{"formula": "monoclinic LaPO4", "xc": "LDA", "enthalpy of formation [eV/atom]": -3.39, "observed": "formation enthalpy -1912.5 kJ/mol (monoclinic, 298 K)"}
{"formula": "Ba3Bi2TeO9", "sg": "P-3c1", "xc": "HSE06, corrected for spin-orbit coupling", "enthalpy of formation [eV/atom]": -1.84}
{"formula": "ottemannite Sn2S3", "sg": "#62", "xc": "PET-OMat (a learned potential that was trained on PBE), at its own relaxed structure and not DFT's", "enthalpy of formation [eV/atom]": -0.40, "observed": "formation enthalpy -263.6 kJ/mol (orthorhombic, 298 K)"}
{"formula": "YAl2", "sg": "Fd-3m", "xc": "LDA", "enthalpy of formation [eV/atom]": -0.56, "observed": "formation enthalpy -160 kJ/mol (give or take 0.026, at 298 K, by high-temperature Calvet calorimetry)"}
{"formula": "cubic NaBrO3", "sg": "#198", "xc": "HSE06+D3", "enthalpy of formation [eV/atom]": -0.57, "observed": "formation enthalpy -334.1 kJ/mol (298.15 K, National Bureau of Standards evaluation of thermochemical measurements)"}
{"formula": "chlorargyrite (AgCl)", "xc": "BEEF-vdW", "enthalpy of formation [eV/atom]": -0.59, "observed": "formation enthalpy -127.1 kJ/mol, or -0.6587 eV/atom (298 K)"}
{"formula": "B2 CoAl", "sg": "#221", "xc": "r2SCANh", "enthalpy of formation [eV/atom]": -0.51, "observed": "formation enthalpy -108 kJ/mol, or -0.559 eV/atom"}
{"formula": "honeycomb Na2IrO3", "xc": "r2SCAN0", "enthalpy of formation [eV/atom]": -1.38}
{"formula": "tetragonal Sr2ZnSn2OS6", "sg": "#113", "xc": "vdW-DF3-opt2", "enthalpy of formation [eV/atom]": -1.30}
{"formula": "orthorhombic Fe4O5", "sg": "#63", "xc": "rVV10", "enthalpy of formation [eV/atom]": -1.25}
{"formula": "trigonal SbI3", "xc": "HSEsol", "enthalpy of formation [eV/atom]": -0.36, "observed": "formation enthalpy -23 kcal/mol (BiI3 type, 298 K)"}
{"formula": "matlockite-type SrClF", "xc": "B3LYP", "enthalpy of formation [eV/atom]": -3.54}
{"formula": "omeiite (OsAs2)", "sg": "#58", "xc": "B3LYP", "enthalpy of formation [eV/atom]": -0.24}
{"formula": "β-LiAl", "sg": "Fd-3m", "xc": "HSE", "enthalpy of formation [eV/atom]": -0.22, "observed": "formation enthalpy -48.6 kJ/mol (experimental value quoted from Barin's thermochemical tables)"}
{"formula": "cubic Ag3PO4", "xc": "revPBE", "enthalpy of formation [eV/atom]": -0.95, "observed": "formation enthalpy -990 kJ/mol (cubic, 298 K)"}
{"formula": "alpha-MnS", "xc": "LAK", "enthalpy of formation [eV/atom]": -1.14, "observed": "formation enthalpy -51.2 kcal/mol (α, 298 K)"}